{"formula": "γ-TaNO", "case": "+1.6% strain along [001], no Poisson relaxation", "xc": "GGA-PBEsol", "mean NN distance [angstrom]": 1.954, "distance from nitrogen to the closest atom in its first coordination shell [angstrom]": 1.917, "distance from nitrogen to the furthest atom in its first coordination sphere [angstrom]": 2.232}
{"formula": "indium monosulfide (InS)", "sg": "I4/mcm, tetragonal", "xc": "GGA-PBE", "density ρ [g/cm^3]": 4.621, "mean NN distance [angstrom]": 2.720, "length of lattice vector a [angstrom]": 7.955, "unit cell dimension c [angstrom]": 6.673, "average of the 2 shortest interatomic distances from the S site [angstrom]": 2.515, "expt.": "InS (Pnnm): density = 5.18 g/cm³"}
{"formula": "titanium monocarbide (TiC)", "sg": "P3m1, trigonal", "xc": "rVV10", "N(E) within ~0.2 eV of EF [states/eV per atom]": 0.510}
{"formula": "W2Se3S", "case": "free-standing 2D crystal, in-plane strain: +1.2%, biaxial", "xc": "GGA-PBEsol", "calculated band gap [eV]": 1.5}
{"formula": "Pb2BiVO6", "sg": "P4/mmm", "xc": "MACE-MPA-0 (machine-learned potential)", "remark": "not the ground state; without LO-TO splitting", "highest optical phonon frequency at Γ [cm-1]": 680}
{"formula": "CuI", "sg": "P4/nmm", "xc": "PET-OMAD-S+D3(BJ) (machine-learned potential)", "lowest optical phonon frequency at Γ (imaginary shown as negative) [cm-1]": 33.68}
{"formula": "gallium(III) arsenide (GaAs)", "case": "(001) plane strained biaxially by +3%, remaining dimensions unchanged", "xc": "r²SCAN", "calculated band gap [eV]": 0.4, "expt.": "unstrained GaAs (cubic, F-43m): band gap = 1.42 eV (direct)"}
{"formula": "Fe3Co5", "sg": "Amm2, orthorhombic", "xc": "MEAM (force field)", "remark": "without LO-TO splitting", "highest optical phonon frequency at Γ [cm-1]": 317}
{"formula": "HfSi5C6", "sg": "P3m1, trigonal", "xc": "GFN1-xTB (tight binding)", "elastic constant C11 [GPa]": 344.3, "elastic constant C12 [GPa]": 110.5, "elastic constant C13 [GPa]": 78.90, "elastic constant C33 [GPa]": 358.1, "elastic constant C44 [GPa]": -3.06}
{"formula": "L12 ScPt3", "sg": "Pm-3m", "xc": "GGA-PBEsol", "mean atomic volume [Å^3/atom]": 15, "expt.": "volume = 15.50 Å³/atom (diffraction)"}
{"formula": "B1 indium(III) nitride", "xc": "GGA-PBE", "VRH Poisson's ratio": 0.256, "longitudinal sound velocity vl (polycrystalline) [km/s]": 5.884, "transverse elastic wave velocity in the polycrystal [km/s]": 3.370, "Debye temperature (elastic) [K]": 473.5, "expt.": "InN (wurtzite, P63mc): Debye temperature = 660 K (calorimetric, calorimetry)"}
{"formula": "wurtzite HgTe", "sg": "P63mc", "case": "-1.2% biaxial strain in the (11-20) plane", "xc": "Stillinger-Weber (force field)", "lowest optical phonon frequency at Γ (imaginary shown as negative) [cm-1]": 37.48}
{"formula": "NbNi3", "sg": "Pmmn, orthorhombic", "xc": "r²SCAN", "distance from nickel to the furthest atom in its first coordination sphere [angstrom]": 2.686}
{"formula": "InPS2", "sg": "P-6m2, hexagonal", "xc": "SCAN", "N(E) within ~0.2 eV of EF [states/eV per atom]": 0.317, "mean Fermi speed [10⁵ m/s]": 6.295}
{"formula": "Ti2NF2Br", "sg": "Pmmm, orthorhombic", "xc": "GGA-PBEsol", "N(E) within ~0.2 eV of EF [states/eV per atom]": 0.386}
{"formula": "Nb5MoC3N3", "sg": "P3m1, trigonal", "case": "(0001) in-plane biaxial strain of -1.5%", "xc": "GGA-PBE", "N(E) within ~0.4 eV of EF [states/eV per atom]": 0.409, "strain energy Es [meV/atom]": 10.33, "mean in-plane stress (negative in compression) [GPa]": -10.16}
{"formula": "Bi8Te9", "sg": "R-3m, rhombohedral", "case": "(0001) in-plane biaxial strain of -1%", "xc": "GFN1-xTB (tight binding)", "mean atomic volume [Å^3/atom]": 31, "expt.": "unstrained Bi8Te9 (R-3m): volume = 34.02 Å³/atom (diffraction)"}
{"formula": "Ga3AlSb4", "sg": "R3m, rhombohedral", "xc": "DFT-LDA", "remark": "doubtful: the gap is so narrow that the bands may be inverted", "CBM effective mass [mₑ]": 0.02}
{"formula": "antimony(III) sulfide (Sb2S3)", "sg": "Pnma, orthorhombic", "xc": "HSE06@PBE", "calculated minimum direct band gap [eV]": 1.710, "expt.": "smallest direct gap = 1.72 eV (single crystal, optical absorption)"}
{"formula": "SnGeSi4", "sg": "P3m1", "xc": "LAK", "CBM effective mass [mₑ]": 0.31}
{"formula": "Pt3Cd3Ga2", "sg": "Pmm2, orthorhombic", "xc": "PET-OMat-S (machine-learned potential)", "mean atomic volume [Å^3/atom]": 19}
{"formula": "Co3Ni5Si8", "sg": "Pm, monoclinic", "case": "-2% [001] uniaxial strain", "xc": "GGA-PBE", "N(E) within ~0.4 eV of EF [states/eV per atom]": 0.322, "strain energy Es [meV/atom]": 1.488, "uniaxial normal stress (compression negative) [GPa]": -1.941}
{"formula": "zinc-blende cadmium selenide", "xc": "optB86b-vdW", "B0 [GPa]": 49, "expt.": "CdSe (P63mc): bulk modulus = 53.2 GPa (ultrasonics)"}
{"formula": "dicopper oxide (Cu2O)", "sg": "Pn-3m, cubic", "case": "(110) in-plane biaxial strain of +2.4%", "xc": "DFT-LDA", "CBM effective mass [mₑ]": 1.05, "expt.": "unstrained Cu2O (cuprite, Pn-3m): electron mass = 1 m_e (single crystal, 1.2 K, magneto-absorption up to 32 T with exciton level fit)"}